DFT results

formula & space group & case & theory & remark & result & experiment \\
\hline
Cu2FeSnSe4 & I-42m & (112) surface & r²SCAN & may be polar & surface energy 0.4 J/m2 & - \\
IrSnSe & P2$_1$/c & - & DD-r2SCANH with spin-orbit coupling & - & excess of the least direct gap over the band gap by DD-r2SCANH 0.25 eV & - \\
Al$_4$SiC$_4$ & Pnma & - & r²SCAN & - & shear modulus 135 GPa; Young's modulus 324 GPa & - \\
SbSiSe(001) surface & Pnna & - & r2SCAN+rVV10 & - & surface energy 0.1 J/m2 & - \\
ZnLiCsS$_2$ & I$\bar{4}$m2 & temperature: 300, mass of: Cs, mass: 23.0 & Boltzmann equation in r2SCAN, with Cs's mass set to 23 & - & mean lattice thermal conductivity at 300 K by the Boltzmann equation in r2SCAN, with one element's mass changed 4.04 W/(m K); lattice thermal conductivity in its best direction at 300 K by the Boltzmann equation in r2SCAN, with one element's mass changed 5.31 W/(m K); lattice thermal conductivity in its worst direction at 300 K by the Boltzmann equation in r2SCAN, with one element's mass changed 1.50 W/(m K); ratio of the best direction's lattice thermal conductivity to the worst's at 300 K by the Boltzmann equation in r2SCAN, with one element's mass changed 3.54; mean lattice thermal conductivity with one isotope of each element at 300 K by the Boltzmann equation in r2SCAN, with one element's mass changed 4.14 W/(m K); mean width of the phonons, as a share of their frequency, at 300 K by the Boltzmann equation in r2SCAN, with one element's mass changed 1.88 % & - \\
ZrSiTe & P4/nmm & - & r2SCAN+rVV10 & - & bulk modulus 52 GPa & bulk modulus 40.9 GPa (single crystal, high-pressure single-crystal X-ray diffraction) \\
MgP$_4$ & P2$_1$/c & - & HSE06 & - & calculated band gap 1.2 eV & - \\
Be$_2$Ac$_2$O$_5$(111) surface & C2/c & - & r²SCAN & - & surface energy 1.0 J/m2 & - \\
PdCa$_4$O$_6$ & R$\bar{3}$c & - & r²SCAN & - & formation energy -2.6 eV/atom & - \\
MnSeO$_3$ & Pnma & - & r2SCAN+U & - & volume 12 Å³/atom & volume 12.33 Å³/atom (diffraction) \\
In$_4$Hf$_2$C$_5$(0001) surface & R$\bar{3}$m & - & r²SCAN & - & work function 2.6 eV & - \\
BiSb(01$\bar{1}$2) surface & R3m & - & r2SCAN+rVV10 & - & surface energy 0.4 J/m2 & - \\
LT-Mo$_2$ZrO$_8$ & - & element: O, site: O4 & BSE on r2SCAN & - & depth of the O K edge's first peak under the conduction band by the Bethe-Salpeter equation 2.7 eV; linear dichroism of the O K edge 3.73 Mb & - \\
Hf$_4$N$_3$ & R$\bar{3}$m & - & r²SCAN & - & resistivity at 300 K 34 μΩ cm & - \\
Ga$_4$CdSb$_4$Se & Cm & - & r²SCAN & - & formation energy -0.3 eV/atom & - \\
Ti$_3$N$_2$ & R$\bar{3}$c & - & r²SCAN & - & phonon-limited resistivity at 300 K along the best direction 35.16 μΩ cm & - \\
Sn3GeO8 & Immm & - & r2SCAN+rVV10 & - & density 6.82 g/cm³; energy above competing phases 34 meV/atom; cohesive energy 5.01 eV/atom & - \\
Hg3BeTe4 & P-43m & (100) surface & r²SCAN & - & ionization potential 5.2 eV & - \\
TiSrN$_2$(001) surface & P4/nmm & - & r2SCAN+rVV10 & - & surface energy 0.9 J/m2 & - \\
NaCsS & P4/nmm & - & G0W0@r2SCAN & - & electrons' onset of fast impact ionisation by G0W0 7.86 eV; calculated band gap by G0W0, as the ionisation rates use it 4.55 eV; holes' onset of fast impact ionisation by G0W0 8.3 eV; lifetime of electrons 15 eV above the conduction bottom by G0W0 1.01 fs & - \\
Al$_8$GeO$_{14}$(001) surface & Pmc2$_1$ & - & r²SCAN & may be polar & surface energy 1.4 J/m2 & - \\
MgAgAs-type PtTiGe & - & - & a fit to the RPA's screening (on r2SCAN's bands) & - & inverse range of the screening 1.40 Å⁻¹ & - \\
ZrSc$_2$N$_3$ & Immm & - & r²SCAN & - & bulk modulus 231 GPa & - \\
RuScGe & P$\bar{6}$2m & - & r²SCAN & - & width of the hyperbolic range of photon energy 0.26 eV; chroma C* 5; lightness L* 75; redness a* 5; yellowness b* -1; least plasma energy over polarisations 0.66 eV & - \\
Al$_{10}$Re$_2$Th(021) surface & Cmcm & - & r²SCAN & - & surface energy 1.6 J/m2 & - \\
Hf$_4$AlN$_3$ & P6$_3$/mmc & - & PBEsol & - & density 12.13 g/cm³; energy above competing phases -2 meV/atom; states at Fermi level 0.23 per eV per atom & - \\
MgCu$_2$SiSe$_2$S$_2$ & C2 & - & r²SCAN & - & electronic permittivity 6.59; lowest optical vibration at Γ 73 cm⁻¹; highest vibration at Γ, with the longitudinal shift 514 cm⁻¹; polar coupling factor 1/ε∞ − 1/ε0 0.0376 & - \\
Cd$_5$Rb$_2$As$_4$ & Cmcm & - & r2SCAN+rVV10 & - & volume 27 Å³/atom & volume 26.81 Å³/atom (200 K, diffraction) \\
SnNi$_2$ZrScSb & R3m & - & r²SCAN & - & density 7.23 g/cm³; energy above competing phases 14 meV/atom; cohesive energy 4.99 eV/atom & - \\
wurtzite LiI & - & - & HSE06 & - & calculated least direct gap 5.48 eV & LiI (P63mc): optical gap 6.12 eV (film, exciton spectrum) \\
Sr4Bi2O & I4mm & - & HSE06 & - & calculated band gap 1.5 eV & - \\
FeW & Pm$\bar{3}$m & - & r2SCAN, from the optical spectrum & - & plasma energy of the free electrons 4.54 eV & - \\